DFT (PBEsol) gives wurtzite BP in P63mc an electron band mass of 0.34 m_0. In experiments on BP (zincblende, F-43m), the electron mass is 0.67 m_e (300 K).

rSCAN predicts that ZnSe (uniaxial [001] strain of +1%) has an electron band mass of 0.12 m_0. In the lab, unstrained ZnSe (cubic, F-43m) shows an electron mass of 0.17 m_e.

BLYP gives GaAlSb2 in P-4m2 (remark: doubtful) an electron band mass of 0.04 m_0.

DFT (PBEsol) gives anatase TiO2 an electron band mass of 0.56 m_0. Experiment gives it an electron mass of 1 m_e (anatase, single crystal).

PBE+D3(BJ) predicts that brucite-type H2CdO2 (biaxially strained by -2.4% in the (0001) plane) has an electron band mass of 0.32 m_0.

optB88-vdW predicts that GaAlN2 in P3m1 (-1.2% biaxial strain in the (0001) plane) has an electron band mass of 0.24 m_0.

LAK gives TiSiO4 in F-43m an electron band mass of 4.12 m_0.

GFN1-xTB (tight binding) predicts that zinc-blende SiC (biaxially strained by -1.2% in the (001) plane) has an electron band mass of 0.43 m_0. Experiment gives unstrained SiC (zincblende, F-43m) an electron mass of 0.31 m_e.

PBEsol+D3 gives elpasolite Cs2AgSbCl6 (biaxially strained by +3.6% in the (111) plane) an electron band mass of 0.35 m_0.

DFT (PBEsol) gives CuAu-ordered InGaP2 (biaxially strained by -2% in the (001) plane) an electron band mass of 0.09 m_0. In experiments on InGaP2 (alloy, F-43m), the electron mass is 0.092 m_e (film, optically detected cyclotron resonance).

DFT (PBEsol) gives CaAlSiH in P3m1 (-3% biaxial strain in the (0001) plane, other dimensions held) (remark: doubtful: the gap is so narrow that the bands may be inverted) an electron band mass of 0.40 m_0.

DFT (PBEsol) gives ZrSiC2 in P3m1 (remark: doubtful) an electron band mass of 0.24 m_0.

mBJ predicts that CdTe has an electron band mass of 0.14 m_0. Experimentally, it has an electron mass of 0.11 m_e (zincblende, 300 K).

LAK predicts that Pb2SnSSe2 in I4mm has an electron band mass of 0.24 m_0.

DFT (PBE) predicts that MgZnO2 in P4/mmm (sheared by +1.5% between the [001] and [100] axes) has an electron band mass of 0.24 m_0.

DFT (PBEsol) predicts that NaCl has an electron band mass of 0.39 m_0.